| compound | space group | system | theory | remark | result | experiment |
|---|---|---|---|---|---|---|
| (111) fluorite-type gold dialuminide surface | - | - | DFT (PBE) | - | surface energy γ 1.03 J/m² | - |
| SrMgGeO4 | Pnma | - | r2SCAN meta-GGA | - | heat of formation -2.64 eV per atom | - |
| xenotime-type scandium(III) phosphate | - | - | HSE06 hybrid DFT | - | calculated minimum vertical gap between the valence and conduction bands 6.99 eV | - |
| Si:Ga (N_Ga = 10^19.84 cm⁻³, T_growth = 880 °C) | - | - | VASP (PBEsol with hybrid band edges) | - | log10 of the hole concentration in cm⁻³ 19.84; log₁₀(compensating charge density/cm⁻³) 16.13; dopant chemical potential relative to saturation 0.194 eV | - |
| Zr2ReTc | Fm-3m | (311) surface, another cut | r2SCAN+rVV10 | - | work function 3.65 eV | - |
| rubidium hexafluorozirconate (Rb2ZrF6) | P-3m1 | - | r2SCAN meta-GGA | - | crystal density 4.03 g cm⁻³; signed distance to the hull of all other phases (positive above) -12 meV per atom; cohesive energy of the solid 5.06 eV per atom | - |
| Cd1 Cu1 Hf2 | P4mm | - | r2SCAN meta-GGA | - | calculated energy gap 0.00 eV | - |
| (21-30) NiAs-type PtPb surface | - | - | r2SCAN meta-GGA | - | work function 4.29 eV | - |
| TiP | Fm-3m | no spin | r2SCAN meta-GGA | - | crystal density 4.23 g cm⁻³; cohesive energy of the solid 5.25 eV per atom; D(E_F) 0.635 per eV per atom | TiP (phase not stated): density 4.08 g/cm³ (hexagonal) |
| (001) Ba1 Mo2 P2 surface | I4/mmm | another cut | DFT (PBE) | - | surface energy γ 1.04 J/m² | - |
| La2Tl | I4/mmm | (001) surface | DFT (PBE) | - | surface energy γ 0.82 J/m² | - |
| matlockite-type bismuth(III) oxychloride | - | - | HSE06+D3 | - | cell volume per atom 18.0 Å³ per atom | volume 18.52 Å³/atom (diffraction) |
| CdI2-type GeI2 | P-3m1 | - | an optimally tuned hybrid (PBE-based) | - | tuned fraction of short-range exact exchange 30.1 %; ⟨r²⟩ − ⟨r⟩² of the Wannier function used for tuning 3.83 Å² | - |
| (001) B2 Co2 Y1 surface | I4/mmm | no spin | DFT (PBE) | - | surface energy γ 1.88 J/m² | - |
| HfO2: monoclinic HfO2 with 1 F, 1 La and 1 O added, and 1 Hf removed, in charge state −2, structure fd544d | - | - | Our DFT code (PBEsol) | - | energy relative to the initial configuration 0.10 eV | - |
| Cs7Li2Si2O8 | P-1 | (1-10) surface | DFT (PBE) | - | surface energy γ 0.07 J/m² | - |
| Cl1 I1 Sn1 | P63mc | - | r2SCAN meta-GGA | - | calculated minimum vertical gap between the valence and conduction bands 2.60 eV | - |
| V2Si2O9 | Cm | - | r2SCAN meta-GGA | - | cell volume per atom 18.7 Å³ per atom | - |
| Mg2 O3 Zn1 | Immm | - | GW (G₀W₀@r2SCAN) | - | calculated energy gap 5.62 eV | - |
| Cu1 Ge2 Th1 Zn1 | I-4m2 | - | r2SCAN meta-GGA | - | cell volume per atom 18.4 Å³ per atom | - |
| NbN on nitride planes Al·Al·Al·Al·Ga·Al·Al·Al·Al·Al·Ga·Al on GaN at −1.3% strain, In in channel plane 2 | - | - | Our DFT code (PBE) | planes in order from the GaN | sheet carrier density 21.7 10¹²/cm²; mean height of the potential barrier 1.57 eV; buckling of the flattest nitride plane 0.59 Å; depth of the two-dimensional electron gas 3.79 Å; intersubband spacing 0.949 eV | - |
| Ge: the Ge(001) surface with 1 Cl, 1 Ge, 1 S and 2 H added, structure 006b98 | - | - | Our DFT code (PBEsol) | - | energy relative to the initial configuration -2.87 eV | - |
| Zn impurity in 250-nm-thick Ga17In19N36 with a doping concentration of 1 × 10¹⁷ cm⁻³ | - | - | VASP (PBE+U) | - | log10 of the Shockley–Read–Hall lifetime -5.31 s; power conversion efficiency 16.2 % | - |
| Co1 Ga1 Y1 | Pnma | - | r2SCAN meta-GGA | - | net spin moment 0.00 μ_B/atom | - |
| (0001) B2 C1 Th1 surface | R-3m | - | r2SCAN+rVV10 | - | surface energy γ 2.27 J/m² | - |
| Cd1 F6 Mg2 | P-31m | - | r2SCAN meta-GGA | - | crystal density 4.16 g cm⁻³; signed distance to the hull of all other phases (positive above) 27 meV per atom; cohesive energy of the solid 4.45 eV per atom | - |
| K2Zn2O3 | P21/c | - | the study of doping limits (r2SCAN, against HSE06's band edges) | - | p-type doping limit relative to the valence band maximum 0.23 eV; n-type doping limit below the CBM -0.32 eV | - |
| (10-10) B1 Ge3 Nb5 surface | P63/mcm | - | RPBE | - | RPBE-calculated hydrogen adsorption energy ΔE_H* -0.75 eV; DFT-RPBE CH3 adsorption energy 0.18 eV; ΔE(*H) − ΔE(*CH3) (GGA-RPBE) -0.93 eV | - |
| Br4 Cs2 Mg1 | I4/mmm | - | r2SCAN+rVV10 | - | heat of formation -1.94 eV per atom | - |
| Ir2 Sr1 | Fd-3m | - | DFT (PBE) | - | heat of formation -0.26 eV per atom | - |
| Cl1 Cu2 I1 | I-42d | - | r2SCAN+rVV10 | - | net spin moment 0.00 μ_B/atom | - |
| GaN: GaN with 1 C added and 2 N removed, in charge state −1, structure b8856f | - | - | Our DFT code (PBEsol) | - | energy relative to the initial configuration 0.06 eV | - |